According to rSCAN, Co2NiPt3Si6 (Pm) (remark: doubtful: it includes the strain energy of another functional's geometry) has a formation energy of -0.46 eV per atom. At the rev-vdW-DF2 level, La$_{2}$Pd$_{6}$P (R$\bar{3}$m, #166) shows a density of states within about 0.2 eV of the Fermi level of 0.559 states/eV per atom. According to DFT-PBEsol, the (11$\bar{2}$0) surface plane of BiInF$_{6}$ (R$\bar{3}$, #148) (11.7-Å-thick slab) has a mean distance to the nearest neighbour of 2.067 Å, a distance between the film's outermost nuclei of 12.01 Å and a shortest distance between two atoms of 1.943 Å. At the hybrid DFT (HSE06) level, the (11$\bar{2}$0) surface plane of Al$_{5}$P$_{2}$As$_{2}$Sb (R3m, #160) (4.0-Å-thick slab) shows an ionization energy of 6.12 eV. According to N12-SX, the (110) surface of Rb2CdZn2O4 (C2/m) (13.1 Å film) (remark: doubtful: the cells may differ in a second way, such as a distortion that only some of them made, so their differences needn't come from the stated change) has a calculated band gap of 2.93 eV. At the TASK level, the (110) surface plane of ZrNbRu$_{2}$ (Fm$\bar{3}$m, #225) (9.0-Å-thick slab) shows a calculated band gap of 0.00 eV. At the DFT-PBEsol level, a neutral Cr-on-As antisite (next to 3 Cr and 6 Ti) in TiCrAs (P-62m) (27-atom cell) shows a density of states within about 0.4 eV of the Fermi level of 0.661 states/eV per atom. At the DFT-PBEsol level, BeHgZn2S4 (R3m) (remark: doubtful) shows a mean electronic relative permittivity of 6.838 and a long-wavelength refractive index (mean over directions) of 2.615. According to hybrid DFT (HSE06), La4Pd2Ag5 (P2/m) has a calculated band gap of 0.00 eV. According to r²SCAN+SOC, ZrAuIn (P$\bar{6}$2m, #189) (remark: doubtful: it includes the strain energy of another functional's geometry) has a formation energy of -0.55 eV per atom. At the rVV10 level, a free-standing 2D crystal of Zr$_{2}$Pt$_{3}$Se$_{10}$ (C2/m, #12) (1 layer thick) shows a cleavage energy of 0.43 J/m². At the hybrid DFT (HSE06) level, a thin film exposing the (0001) face of VCo$_{3}$ (around 14 angstroms thick, outermost cobalt swapped out for ruthenium) shows a work function of 5.40 eV. At the BEEF-vdW level, the (100) surface plane of Mo$_{3}$IrPt$_{2}$ (P2/m, #10) (9.7-Å-thick slab) shows a density of states within about 0.2 eV of the Fermi level of 0.833 states/eV per atom. At the DFT (LDA) level, Be$_{2}$Zn$_{3}$SSe$_{4}$ (Imm2, #44) shows an electron effective mass of 0.16 electron masses. According to DFT (r2SCAN), neutral V$_{Au}$ in LaPdAuAg (R3m, #160) (32-atom supercell, referenced to the pure elements) has a formation energy of 1.31 eV. According to DFT-PBEsol, As$_{Pd}$ in A15 V$_{3}$Pd (dopant: As, 12.5%) has a density of states within about 0.4 eV of the Fermi level of 1.190 states/eV per atom. According to DFT-PBEsol, neutral La$_{Cu}$ in La$_{4}$CuZn (P4/mmm, #123) (simulation box of 24 atoms) has a density of states within about 0.4 eV of the Fermi level of 1.105 states/eV per atom. Experiment gives undoped RbZn2BO3Br2 (R32) an optical gap of 5.79 eV (UV absorption edge). At the DFT-PBEsol level, Hg$_{Zn}$ in RbZn$_{2}$BO$_{3}$Br$_{2}$ (R32, #155) (on 1 of 8 sublattice sites) shows a calculated widest gap near the Fermi level of 3.002 eV and a calculated gap between filled and empty levels of 3.002 eV. At the HISS level, the (100) surface of SrPd2InSi (P4/nmm) (4.3 Å film) (remark: doubtful) shows a work function of 3.33 eV. At the hybrid DFT (HSE06) level, Ru substituting for In (site 1 of 7) in In7P5Sb2 (P1) (1 in 14) shows a calculated gap between filled and empty levels of 0.000 eV. At the hybrid DFT (HSE06) level, Ti$_{Sc}$ (next to 10 Al and 3 Cu) in Sc$_{2}$PdCuAl$_{4}$ (Amm2, #38) (on 1 of 8 sublattice sites) shows a density of states within about 0.4 eV of the Fermi level of 0.274 states/eV per atom. According to DFT (r2SCAN), Al$_{3}$BAs$_{2}$P$_{2}$ (Cm, #8) has a formation energy of -0.45 eV per atom. According to hybrid DFT (HSE06), neutral S$_{i}$ in CaLa$_{5}$S$_{8}$ (I$\bar{4}$, #82) (28-atom supercell, referenced to the pure elements) (remark: doubtful: it includes the strain energy of another functional's geometry) has a formation energy of 0.12 eV. At the HSE12s level, the (010) surface plane of Cs$_{2}$TlAs (P2$_{1}$/m, #11) (5.0-Å-thick slab) shows an electron affinity of 0.92 eV.